Task: estimate the LAK result for HfZr2VTe8 (space group P3m1).
Answer: net magnetic moment μ 0.12 μB/atom

Task: estimate the PBE+U result for orthorhombic CrYNaO4 (space group Pbcm, orthorhombic).
Answer: net magnetic moment μ 0.29 μB/atom

Task: estimate the PBE+U result for hexagonal FeMnGd3C6 (space group P63/m, hexagonal).
Answer: net magnetic moment μ 1.75 μB/atom

Q: What does DFT-PBE give for orthorhombic Zn2AgPt2Gd (space group Imm2, orthorhombic) ((001) biaxial strain, ε = +2.4%)?
A: The net magnetic moment μ is 1.18 μB/atom.

Q: What does DFT-PBEsol give for a 2D sheet of VPBr (-1% equibiaxial in-plane strain) (remark: doubtful)?
A: The net magnetic moment μ is 0.13 μB/atom.

Q: What does DFT-PBEsol give for cubic CoFe7 (space group Im-3m, cubic)?
A: The net magnetic moment μ is 2.23 μB/atom.

Q: What does DFT-r2SCAN give for monoclinic CrInNa2O4 (space group C2/m, monoclinic)?
A: The net magnetic moment μ is 0.38 μB/atom.

Task: estimate the DFT-r2SCAN result for PtV2O6 (space group Cmmm).
Answer: net magnetic moment μ 0.00 μB/atom

Q: What does DFT-PBEsol give for K2FeCoSe4 (space group C2) (+1.2% biaxial strain in the (001) plane)?
A: The net magnetic moment μ is 0.13 μB/atom.

Q: What does PW91 give for MgCoO2 (space group R-3m) (at 8 GPa)?
A: The net magnetic moment μ is 0.75 μB/atom.

Task: estimate the DFT-PBE result for La2FeAlO6 (space group R-3) (+0.75% biaxial strain in the (0001) plane) (remark: not the ground state).
Answer: net magnetic moment μ 0.50 μB/atom

Q: What does DFT (LDA) give for cubic VZr3O8 (space group Pm-3m, cubic)?
A: The net magnetic moment μ is 0.08 μB/atom.

Q: What does DFT-PBE give for orthorhombic Ni3Co3Fe2 (space group Pmmm, orthorhombic) (+2.4% [100] uniaxial strain)?
A: The net magnetic moment μ is 1.50 μB/atom.

Task: estimate the DFT-PBE result for MoWSb2 (space group P-3m1).
Answer: net magnetic moment μ 0.00 μB/atom

Task: estimate the DFT-PBE result for CoAuC2 (space group Amm2) (on the lattice of CoCuC2).
Answer: net magnetic moment μ 0.17 μB/atom

Task: estimate the PW91 result for a sheet of CrSBr.
Answer: net magnetic moment μ 1.00 μB/atom

Q: What does PBE+U give for tetragonal MnTl2SiO5 (space group P4/nmm, tetragonal)?
A: The net magnetic moment μ is 0.00 μB/atom.

Q: What does DFT (LDA) give for L21 SnFeRu2 ((001) biaxial strain, ε = +2.4%)?
A: The net magnetic moment μ is 0.97 μB/atom.
When unstrained SnFeRu2 (Heusler, Fm-3m) is measured, the saturation moment per atom is 0.825 μB (77 K, in a field of 7 kOe).

Task: estimate the DFT-r2SCAN result for orthorhombic MnNbC (space group Pnc2, orthorhombic) (+2.4% [001] uniaxial strain).
Answer: net magnetic moment μ 0.70 μB/atom

Q: What does DFT-PBE give for hexagonal Ni3Cu9La2As7 (space group P-6, hexagonal)?
A: The net magnetic moment μ is 0.00 μB/atom.

Q: What does LAK give for hexagonal CuCo (space group P-6m2, hexagonal)?
A: The net magnetic moment μ is 0.88 μB/atom.

Q: What does PBE+rVV10L give for 2H-BaCoO3 (space group P63/mmc) (+1% biaxial strain in the (0001) plane)?
A: The net magnetic moment μ is 0.20 μB/atom.

Q: What does DFT-r2SCAN give for FeCo3 (space group Pm-3m)?
A: The net magnetic moment μ is 2.03 μB/atom.

Q: What does DFT (LDA) give for tetragonal RuTiSr2O6 (space group I4/m, tetragonal) ((001) biaxial strain, ε = +2.4%)?
A: The net magnetic moment μ is 0.17 μB/atom.

Task: estimate the DFT-PBE result for orthorhombic Al2Pt3Co3 (space group Fmmm, orthorhombic) (FM spin arrangement).
Answer: net magnetic moment μ 0.59 μB/atom

Task: estimate the DFT-PBE result for Au2MnGeS4 (space group I-42m).
Answer: net magnetic moment μ 0.61 μB/atom

Q: What does DFT-PBE give for orthorhombic IrCaO3 (space group Cmcm, orthorhombic) (at p = 16 GPa) (remark: doubtful)?
A: The net magnetic moment μ is 0.08 μB/atom.
Experiment gives IrCaO3 (Cmcm) at ambient pressure a saturation moment per atom of 0.008 μB (polycrystal, 5 K, SQUID magnetometry).

Q: What does DFT-r2SCAN give for monoclinic MnSbS2Br (space group C2/m, monoclinic) (FM spin arrangement)?
A: The net magnetic moment μ is 1.00 μB/atom.

Task: estimate the DFT (LDA) result for FeNbSe4 (space group P-6m2).
Answer: net magnetic moment μ 0.25 μB/atom

Q: What does AM05+U give for DyMn2Si2 (space group I4/mmm)?
A: The net magnetic moment μ is 1.60 μB/atom.
Experiment gives it a saturation moment per atom of 1.31 μB (ThCr2Si2 type, powder, 4.2 K, at 20 kOe, Faraday method).

Task: estimate the rev-vdW-DF2 result for Ge2VSbTe5 (space group P3m1) (-0.75% biaxial strain in the (0001) plane).
Answer: net magnetic moment μ 0.23 μB/atom

Q: What does vdW-DF2 give for FeAlF5 (space group Immm) (+0.75% uniaxial strain along [010])?
A: The net magnetic moment μ is 0.57 μB/atom.